Calculated properties

[r2SCAN] CaS2Sc (R-3m, #166), Cd on the Ca site, on 1 of 7 sublattice sites: lattice constant a = 3.781 Å, lattice constant c = 19.39 Å, mean distance from the doped site to its 6 nearest neighbours = 2.789 Å, change in volume per atom = 0.225 %
[HSE06] FeMn3Ni2 (P4/mmm, #123), (110) facet, slab thickness = 4.0 Å (remark: doubtful: it includes the strain energy of another functional's geometry): surface energy = 1.46 J/m²
[rSCAN] Ag2CaO4Sr (P-1, #2): hole mass (harmonic mean over directions) = 0.749 m_e
[HSE06+D3] GaS2 (P-1), sheet, 1 layer: calculated band gap = 2.31 eV
[WC] Ir2In3 (P-3m1), (0001) surface, 5.5 Å film (remark: doubtful: it includes the strain energy of another functional's geometry): surface energy = 1.16 J/m²
[r2SCAN] Ta2Pd3 (I4/mmm), Nb substituting for Ta, 1 in 10: density of states within about 0.4 eV of the Fermi level = 0.659 states/eV per atom
[HSE06+D3(BJ)] ZrSn3S8 (P3m1): calculated widest gap near the Fermi level = 1.897 eV, calculated gap between filled and empty levels = 1.897 eV
[PBEsol] GeO4Ti (I-4m2, #119), (100) facet, slab thickness = 7.4 Å: surface energy = 0.81 J/m²
[TASK] Cd4S4SeSn (R3m, #160), (11-20) facet, slab thickness = 7.8 Å: electron affinity = 3.51 eV
[r2SCAN+SOC] AuSbSn2 (R-3m, #166), (11-20) facet, slab thickness = 6.3 Å: density of states within about 0.2 eV of the Fermi level = 0.443 states/eV per atom
[PET-MAD-S 1.6 (machine-learned potential)] In5Rh (Pmma, #51), neutral In vacancy (site 1 of 4), in the rhodium-rich limit, using a cell of 24 atoms: formation energy = 0.63 eV
[r2SCAN] Ag3Cu4 (I4/mmm, #139), (100) facet, slab thickness = 7.1 Å: surface energy = 1.37 J/m²
[r2SCAN] CuGeO3 (P21/c) (remark: doubtful: two programs disagree under PBEsol): calculated band gap = 1.05 eV [expt.: CuGeO3 (Pmma): optical gap 3.5 eV (roughly, at an unstated temperature, from the absorption edge)]
[HSE06] Co2NiPd3 (Cm, #8), Cu on the Ni site, on 1 of 6 sublattice sites: density of states within about 0.4 eV of the Fermi level = 0.328 states/eV per atom, spin polarisation near the Fermi level = -27.00 %
[PBEsol] Cd4SnGeO8 (C2/m), neutral O vacancy (next to 1 Ge), 28-atom cell, from the pure elements: formation energy = 2.84 eV
[PBEsol] As4Ga4HgS (R3m, #160), (11-20) facet, slab thickness = 6.0 Å: ionization potential = 5.21 eV
[rVV10] I6Li2Se (R-3, #148), ultrathin sheet, 1L: electron affinity = 4.86 eV
[HSE06] MnTa2W (Pmma, #51), (100) facet, slab thickness = 8.9 Å: calculated band gap = 0.00 eV
[mTASK] Cd3STe2 (Imm2, #44), (010) facet, slab thickness = 13.3 Å: ionization potential = 5.61 eV
[PET-MAD-S 1.6+D3(BJ) (machine-learned potential)] I6InLu (C2, #5): shear modulus (Hill average) = 8.14 GPa, Young's modulus (Hill average) = 19.95 GPa, Poisson's ratio (Hill average) = 0.226
[PBEsol] CdMgSe3Zn (P3m1, #156), (11-20) facet, slab thickness = 4.2 Å: calculated smallest direct gap = 2.403 eV
[HISS] PRuS (P2_1/c, #14), (001) facet, slab thickness = 5.4 Å: calculated band gap = 0.58 eV
[r2SCAN] Fe3Mn (P6_3/mmc, #194), (0001) facet, slab thickness = 9.7 Å: surface energy = 1.99 J/m²
[AM05] RuIr6Ni (P4/mmm): density of states within about 0.4 eV of the Fermi level = 1.064 states/eV per atom